Computed values

## LaLiSe₂ in #166
HSE06 results
volume: 26 Å³ per atom

## C₁₂H₁₆CdN₂O₈ in #12
r²SCAN+D3(BJ)-ATM results
volume: 9 Å³ per atom
experiment: volume = 9.86 Å³/atom (293 K, diffraction)

## Y2CoCrO6 in R-3
r2SCAN results
remark: doubtful
volume: 11 Å³ per atom

## As₄SSc₅ in #139
PBEsol results
volume: 19 Å³ per atom

## ordered Fe₂Si₁.₅Ge₁.₅ in #21, +1.5% uniaxial strain along [001]
PBEsol results
volume: 13 Å³ per atom

## Nb2O5 in P-1
PET-OMAD-S+D3(BJ) (machine-learned potential) results
volume: 12 Å³ per atom
experiment: Nb2O5 (C2/c): volume = 11.91 Å³/atom (diffraction)

## Ag₂GeMnSe₄ in #121
PBEsol results
volume: 25 Å³ per atom

## dimorphite (tetraarsenic trisulfide) in #62, -1% biaxial strain in the (001) plane
HSE06+D3 results
remark: doubtful: the cell may not be fully relaxed
volume: 28 Å³ per atom
experiment: unstrained As4S3 (Pnma): volume = 26.08 Å³/atom (diffraction)

## Cu₂NiSn₄ in #166
r2SCAN results
volume: 19 Å³ per atom

## Hf₄In₅Zn₂ in #10
HISS results
volume: 20 Å³ per atom

## Fe₂K₆O₅ in #8
PBEsol results
volume: 19 Å³ per atom

## AgAuS2 in C2/m
r²SCAN+rVV10 results
volume: 20 Å³ per atom

## CaGa₂Li₂Y in #164
PET-OMat-S (machine-learned potential) results
volume: 23 Å³ per atom

## C8H4F2O2 in C2/c
rVV10 results
volume: 11 Å³ per atom

## Ge₂Nb₂Si₄W in #12
PBEsol results
volume: 15 Å³ per atom

## Ge₃La₃Ru₂ in #12, -2% biaxial strain in the (010) plane
PET-OMAD-S (machine-learned potential) results
volume: 22 Å³ per atom

## FGeH₅Rb₂ in #107
LDA results
volume: 14 Å³ per atom

## Sc3AlN4 in P2/m
PET-OMAD-S (machine-learned potential) results
volume: 10 Å³ per atom

## Ag₃Au₃O₄ in #166, +3.6% uniaxial strain along [0001]
PBEsol results
volume: 16 Å³ per atom

## copper zinc silicon sulfide in #31, +1.5% uniaxial strain along [001]
HSE06 results
volume: 18 Å³ per atom
experiment: unstrained Cu2ZnSiS4 (Pmn21): volume = 18.26 Å³/atom (296 K, diffraction)

## BiCu₃Te₄ in #215
MACE-MPA-0 (machine-learned potential) results
volume: 30 Å³ per atom

## KH2OCl in Pmma
PBEsol results
volume: 18 Å³ per atom

## TiRu6Si5 in Cmmm, +1% uniaxial strain along [010]
PBEsol results
volume: 13 Å³ per atom

## CuInI4 in C2/m
LDA results
volume: 31 Å³ per atom

## CuHg2AlSe4 in Cm, -1% uniaxial strain along [001]
PET-MAD-S 1.6 (machine-learned potential) results
volume: 25 Å³ per atom

## Ge4SSe2Te in P4mm
PBEsol results
volume: 22 Å³ per atom

## AgBr₇Cs₂ in #139
LDA results
volume: 33 Å³ per atom

## Al₃PtY₄ in #25
r2SCAN results
volume: 24 Å³ per atom

## Co₆MnV in #187
rVV10 results
volume: 11 Å³ per atom

## Cd5OTe4 in I-4m2, -3.6% uniaxial strain along [001]
SevenNet-0+D3(BJ) (machine-learned potential) results
remark: doubtful: it relaxed to a cell whose proportions differ from the given one's by over 8%
volume: 30 Å³ per atom

## SrSbO3 in C2/m
r2SCAN results
volume: 14 Å³ per atom

## AuSe₄W₂ in #227
HSE06 results
remark: doubtful: the cells may be in different spin or electronic states, so their differences needn't come from the stated change
volume: 22 Å³ per atom